{"formula": "Ta8Li", "sg": "I4/mmm", "xc": "PET-OMAD-S (machine-learned potential)", "elastic constant C44 [GPa]": 57.08, "Poisson's ratio (Hill average)": 0.383, "longitudinal speed of sound in a polycrystal [km/s]": 3.752, "transverse speed of sound in a polycrystal [km/s]": 1.635, "elastic Debye temperature [K]": 213.2}
{"formula": "SiGe7", "sg": "P-4m2, tetragonal", "case": "-3% [001] uniaxial strain", "xc": "M06", "computed smallest direct gap [eV]": 1.097}
{"formula": "InZnCuSe3", "sg": "Cm, monoclinic", "xc": "MACE-MPA-0 (machine-learned potential)", "energy of formation [eV per atom]": -0.51}
{"formula": "Cd2AuAg3O8", "sg": "P-1, triclinic", "case": "-1.2% (010) biaxial strain", "xc": "DFT-r2SCAN", "lattice constant a [Å]": 5.829, "lattice constant b [Å]": 5.937, "lattice constant c [Å]": 6.432, "density [g/cm³]": 8.375, "mean distance to the nearest neighbour [Å]": 2.051, "shortest distance from Ag to its first shell of neighbours [Å]": 1.996}
{"formula": "VTe3", "sg": "Cmcm, orthorhombic", "case": "at p = 1 GPa", "xc": "PBEsol+DMFT", "largest lasting moment of a d shell in the paramagnet [μB]": 0.284, "largest instantaneous moment of a d shell [μB]": 1.938, "mass enhancement of the quasiparticles": 1.208}
{"formula": "NiIr2", "sg": "P-3m1, trigonal", "case": "+1.5% biaxial strain parallel to (11-20), zero out-of-plane strain", "xc": "HSE12s", "computed band gap [eV]": 0.00}
{"formula": "Zr3Rh2Ga4", "sg": "P-6", "case": "at 4 GPa", "xc": "r²SCAN+SOC", "volume [Å³ per atom]": 16.7}
{"formula": "Al2PAs", "sg": "R-3m", "xc": "DFT-r2SCAN", "transverse speed of sound in a polycrystal [km/s]": 3.874, "elastic Debye temperature [K]": 454.2}
{"formula": "Zn13Fe", "sg": "C2/m, monoclinic", "case": "+2.4% (001) biaxial strain", "xc": "DFT-HSE06", "computed band gap [eV]": 0.00}
{"formula": "Ga4TiO8", "sg": "C2/m", "case": "at 4 GPa", "xc": "DFT-r2SCAN", "hole mass (harmonic mean over directions) [m_e]": 3.147}
{"formula": "Ga2Ir2La", "sg": "I4/mmm, tetragonal", "xc": "DFT-HSE06", "volume [Å³ per atom]": 18.8}
{"formula": "Cu4AgRu2", "sg": "R3m, rhombohedral", "xc": "vdW-DF-cx", "density of states within about 0.2 eV of the Fermi level [states/eV per atom]": 0.857}
{"formula": "C5H10N2O6", "sg": "P2_1, monoclinic", "case": "at p = 2 GPa", "xc": "CHGNet 0.3.0+D3(BJ) (machine-learned potential)", "remark": "doubtful: it relaxed to a cell whose proportions differ from the given one's by over 8%", "volume [Å³ per atom]": 7.8, "expt.": "C5H10N2O6 (P21) at ambient pressure: volume 9.01 Å³/atom (80 K, diffraction)"}
{"formula": "Al2GaP3", "sg": "P3m1, trigonal", "case": "-1.6% [0001] uniaxial strain", "xc": "MACE-MPA-0 (machine-learned potential)", "remark": "without LO-TO splitting", "top optical phonon [cm⁻¹]": 443}
{"formula": "C18H8N4O2", "sg": "C2/m, monoclinic", "xc": "DSH", "computed band gap [eV]": 3.70}
{"formula": "PbLi2F6", "sg": "R3, rhombohedral", "xc": "PBEsol+D3", "remark": "without LO-TO splitting", "top optical phonon [cm⁻¹]": 483}
{"formula": "zinc-blende AlAs", "case": "-3% biaxial strain parallel to (001), zero out-of-plane strain", "xc": "DFT-PBEsol", "energy relative to the unstrained cell [meV/atom]": 22.60, "mean in-plane stress, positive in tension [GPa]": -5.536}
{"formula": "Ir2Ru4Ti3Hf3", "sg": "P4/mmm, tetragonal", "xc": "DFT-r2SCAN", "volume [Å³ per atom]": 15.8}
{"formula": "Ti2W10Al3Cu", "sg": "Fmm2", "case": "+3% biaxial strain in the (001) plane", "xc": "DFT-PBEsol", "density of states within about 0.4 eV of the Fermi level [states/eV per atom]": 0.795, "energy relative to the unstrained cell [meV/atom]": 40.23, "mean in-plane stress, positive in tension [GPa]": 13.52}
{"formula": "SbP5", "sg": "Cm, monoclinic", "xc": "r²SCAN+D3(BJ)", "energy of formation [eV per atom]": 0.10}
{"formula": "AuV2Ta6", "sg": "Immm, orthorhombic", "xc": "DFT-PBEsol", "remark": "without LO-TO splitting", "top optical phonon [cm⁻¹]": 235}
{"formula": "VNb9", "sg": "P4/mmm", "xc": "GFN1-xTB (tight binding)", "remark": "without LO-TO splitting", "top optical phonon [cm⁻¹]": 203}
{"formula": "CuAu-ordered GaInP2", "xc": "DFT-PBEsol", "volume [Å³ per atom]": 22.6}
{"formula": "Ge4SSe6Te", "sg": "P3m1, trigonal", "xc": "DFT (LDA)", "computed band gap [eV]": 0.00}